DFT results

| Crystal | Space group | System | Functional | Remark | Result | experimental value |
|---|---|---|---|---|---|---|
| SrPbHf2O6 | Imm2 | - | DFT-r2SCAN | - | orientationally averaged effective hole mass (harmonic average) 1.840 m_e; median photon energy of the optical transitions 7.565 eV | - |
| Mg3Pd4Ga2 | P-3m1 | +2.4% biaxial strain in the (0001) plane, other dimensions held | DFT (LDA) | doubtful | N(E) within ~0.2 eV of EF 0.381 states/eV per atom | - |
| Sr4Au3Sb | I4/mmm | +2% biaxial strain in the (001) plane, other dimensions held | BLYP | - | calculated Eg 0.00 eV | - |
| Sc2C | P-3m1 | - | DFT-HSE06 | - | N(E) within ~0.2 eV of EF 0.530 states/eV per atom; average band velocity magnitude at EF 2.731 10⁵ m/s | - |
| Rb2InBiCl6 | Fm-3m | - | MGGAC | - | median photon energy of the optical transitions 5.217 eV | - |
| Na2InGaTe4 | Amm2 | - | PBE0 | - | calculated Eg 1.88 eV | - |
| C6H4ClN3 | P-1 | - | rVV10 | - | atomic volume 10.4 Å3/atom | volume 10.63 Å³/atom (100 K, diffraction) |
| VTaO4 | P2/c | - | DFT-HSE06 | - | total magnetic moment per atom 0.33 μ_B/atom | - |
| Ca4Bi4O8IBr3 | Cm | -1.5% biaxial strain in the (010) plane, other dimensions held | vdW-DF-C09 | - | calculated minimum direct band gap 3.229 eV | - |
| HfTiO4 | P-421m | +1% biaxial strain in the (001) plane | DFT-r2SCAN | doubtful | effective mass of electrons 3.31 m_e | - |
| ReB3 | R-3m | +3% biaxial strain in the (0001) plane, other dimensions held | DFT-r2SCAN | - | N(E) within ~0.2 eV of EF 0.358 states/eV per atom; mean in-plane stress σ∥ (positive = tensile) 18.15 GPa | - |
| TaNbZr2Ti4As4 | Amm2 | - | MACE-MPA-0 (machine-learned potential) | without LO-TO splitting | highest Γ-point phonon frequency 320 cm⁻¹ | - |
| Cr3NbHf2N6 | P3m1 | at 2.5 GPa | HSEsol | - | total magnetic moment per atom 0.61 μ_B/atom | - |
| ZrNbHg6 | Amm2 | - | DFT-HSE06 | - | calculated Eg 0.00 eV | - |
| WCu7 | Fm-3m | on the lattice of WRh7 | DFT-r2SCAN | doubtful | N(E) within ~0.2 eV of EF 0.385 states/eV per atom; maximum site-projected spin moment 1.717 μB | - |
| MnSnGe | I4mm | spins parallel | DFT-PBEsol | - | total magnetic moment per atom 0.76 μ_B/atom | - |
| Ti3Te4 | R-3m | on the lattice of Sn3Te4 | PBEsol+DMFT | - | largest long-lived d-shell local moment in the paramagnetic state 1.342 μB; largest instantaneous d-shell moment m_inst 2.001 μB; quasiparticle mass renormalisation 1.931 | - |
| TaRh3Co3Al | Amm2 | +1.5% shear strain between [001] and [010] | DFT-r2SCAN | - | N(E) within ~0.2 eV of EF 0.804 states/eV per atom; strain-induced change in total energy 1.020 meV atom⁻¹; shear stress 1.696 GPa | - |
| NiAu | R-3m | on the lattice of PdAu | TPSS | - | total magnetic moment per atom 0.28 μ_B/atom | - |
| BaSrZrMnO6 | F-43m | spins parallel | DFT (LDA) | - | atomic volume 12.3 Å3/atom | - |
| chalcopyrite CdSiAs2 | - | -2% uniaxial strain along [001] | BLYP | - | calculated minimum direct band gap 0.612 eV | unstrained CdSiAs2 (chalcopyrite, I-42d): band gap 1.6 eV (298 K) |
| Na2ThSb2 | P-3m1 | - | DFT-PBEsol | - | lowest ω_opt(Γ) (< 0 if imaginary) 93.02 cm⁻¹ | - |
| Cr3FeAl4 | P4/mmm | - | PET-OMat-S (machine-learned potential) | not the ground state | formation enthalpy -0.09 eV per atom | - |
| IrB2 | Pmmn | at 10 GPa | DFT-r2SCAN | - | N(E) within ~0.2 eV of EF 0.254 states/eV per atom | - |
| SrPb2Te3 | P-3m1 | - | DFT (LDA) | - | formation enthalpy -0.87 eV per atom | - |
| MgMn3SeSTe2 | Cm | - | MACE-MPA-0 (machine-learned potential) | - | compression modulus 45 GPa | - |
| Rh4CuAl3 | R-3m | - | BLYP | - | calculated Eg 0.00 eV | - |
| MgZn5S3Te3 | P3m1 | +1.5% uniaxial strain along [11-20] | HSE06@PBE | - | calculated Eg 1.26 eV | - |
| BaSrMgS2I2 | Cmmm | - | DD-RSH-CAM | - | calculated Eg 3.84 eV | - |
| ZrB12 | Fm-3m | - | PBEsol+D3(BJ)-ATM | - | lowest ω_opt(Γ) (< 0 if imaginary) 182.4 cm⁻¹ | - |
| BaCrO4 | I41/a | - | DFT (LDA) | - | orientationally averaged effective hole mass (harmonic average) 2.491 m_e | - |
| MnSO4 | C2/c | - | DFT-PBEsol | not the ground state | atomic volume 13.4 Å3/atom | MnSO4 (Cmcm): volume 12.09 Å³/atom (diffraction) |